GFN1-xTB (tight binding) gives SnGe4 (space group I-4m2) an atomic volume of 25.8 Å³/atom. DFT-PBEsol predicts that rhombohedral AlFeBi2O6 (space group #146) (remark: not the ground state) has an atomic volume of 11.7 Å³/atom. PET-OMat-S (machine-learned potential) gives monoclinic SnGe2Si3N8 (space group #5) (-2.4% isotropic strain within the (001) plane) an atomic volume of 10.9 Å³/atom. PET-MAD-S 1.6 (machine-learned potential) predicts that α-quartz-type GaAsO4 (space group #152) (-0.8% isotropic strain within the (10-10) plane) has an atomic volume of 13.6 Å³/atom. When unstrained GaAsO4 (P3121) is measured, the volume is 13.61 Å³/atom (173 K, diffraction). DFT-PBEsol predicts that InGa3N2As2 (space group Pm) (+2.25% biaxial strain in the (001) plane) has an atomic volume of 17.9 Å³/atom. SevenNet-0 (machine-learned potential) predicts that orthorhombic ordered Cd0.25Mg0.75S (space group #38) has an atomic volume of 24.9 Å³/atom. DFT-r2SCAN gives tetragonal AuCs2SbI6 (space group #123) an atomic volume of 43.4 Å³/atom. PET-OMat-S (machine-learned potential) predicts that SnSi5C2Ge4 (space group Cm) has an atomic volume of 18.5 Å³/atom. DFT-PBEsol predicts that rhombohedral NbTaLi2O6 (space group #146) (-0.8% isotropic strain within the (0001) plane) has an atomic volume of 10.3 Å³/atom. r2SCAN+rVV10 predicts that B2NAs (space group P-6m2) has an atomic volume of 13.5 Å³/atom. DFT-r2SCAN gives rock-salt InSb (space group Fm-3m) (+1% uniaxial strain along [111]) an atomic volume of 28.2 Å³/atom. In experiments on unstrained InSb (F-43m), the volume is 34.12 Å³/atom (diffraction). PET-OMAD-S (machine-learned potential) predicts that Y2AlN3 (space group C2/m) has an atomic volume of 12.7 Å³/atom. PET-OMat-S (machine-learned potential) predicts that orthorhombic ordered In0.5Al0.5N (space group #26) (+1.6% isotropic strain within the (001) plane) has an atomic volume of 13.4 Å³/atom. DFT-PBE predicts that Na2SrSnO4 (space group P-6m2) has an atomic volume of 16.5 Å³/atom. MACE-MPA-0 (machine-learned potential) gives WMo7N8 (space group P3m1) an atomic volume of 9.9 Å³/atom. DFT (LDA) predicts that tetragonal InCuF2Cl2 (space group #99) (remark: doubtful: it relaxed to a cell whose proportions differ from the given one's by over 8%) has an atomic volume of 14.7 Å³/atom. DFT-PBEsol gives tetragonal In4Ag3 (space group #139) (uniaxially strained by +1.5% along [001]) an atomic volume of 21.4 Å³/atom. r2SCAN+rVV10 predicts that NbAs (space group Fm-3m) has an atomic volume of 18.1 Å³/atom. As measured, NbAs (I41md) has a volume of 17.39 Å³/atom (diffraction). PET-OMAD-S (machine-learned potential) predicts that hexagonal Sn4Cu3Au (space group #187) has an atomic volume of 19.3 Å³/atom. DFT-PBE predicts that gamma-ZrH (pressurized to 3 GPa) has an atomic volume of 12.8 Å³/atom. Experimentally, ZrH (P42/mmc) at ambient pressure has a volume of 13.01 Å³/atom (diffraction). DFT-r2SCAN gives monoclinic Li2N2S3O3 (space group #5) (uniaxially strained by +1% along [100]) an atomic volume of 14.6 Å³/atom. DFT (LDA) predicts that orthorhombic LaAuH4 (space group #65) (pressurized to 4.5 GPa) has an atomic volume of 11.1 Å³/atom. PET-MAD-S 1.6 (machine-learned potential) gives orthorhombic Sn2Zn3Pt3 (space group #25) (+2% isotropic strain within the (010) plane) an atomic volume of 17.4 Å³/atom. SevenNet-l3i5 (machine-learned potential) gives monoclinic AlInScN3 (space group #12) (-1.2% isotropic strain within the (100) plane) an atomic volume of 11.1 Å³/atom. DFT-PBE predicts that MgZnAl4O8 (space group Cm) (+1.5% biaxial strain in the (001) plane) has an atomic volume of 10.2 Å³/atom. DFT-PBEsol predicts that hexagonal W4Hf9S (space group #194) (+1% isotropic strain within the (0001) plane) has an atomic volume of 19.6 Å³/atom. rigid-ion Morse (force field) predicts that orthorhombic ordered Mg0.5Zn0.5O (space group #31) (uniaxially strained by -3% along [010]) has an atomic volume of 11.8 Å³/atom. DFT-PBEsol predicts that hexagonal WSi2 (space group #180) (+2.25% isotropic strain within the (10-10) plane) has an atomic volume of 13.8 Å³/atom. When unstrained WSi2 (I4/mmm) is measured, the volume is 13.48 Å³/atom (diffraction). DFT-PBE predicts that tetragonal Zn2CuAg (space group #123) (uniaxially strained by +1.5% along [110]) has an atomic volume of 14.7 Å³/atom. MACE-MPA-0 (machine-learned potential) gives Na2MnCoAs2 (space group P-4m2) (-1.6% biaxial strain in the (110) plane) an atomic volume of 18.1 Å³/atom. DFT-PBE predicts that monoclinic Co3PtGeSi3 (space group #6) has an atomic volume of 13.0 Å³/atom. DFT-PBEsol gives orthorhombic Y2O3 (space group #60) an atomic volume of 13.8 Å³/atom. In the lab, Y2O3 (Ia-3) shows a volume of 15.07 Å³/atom (298 K, diffraction).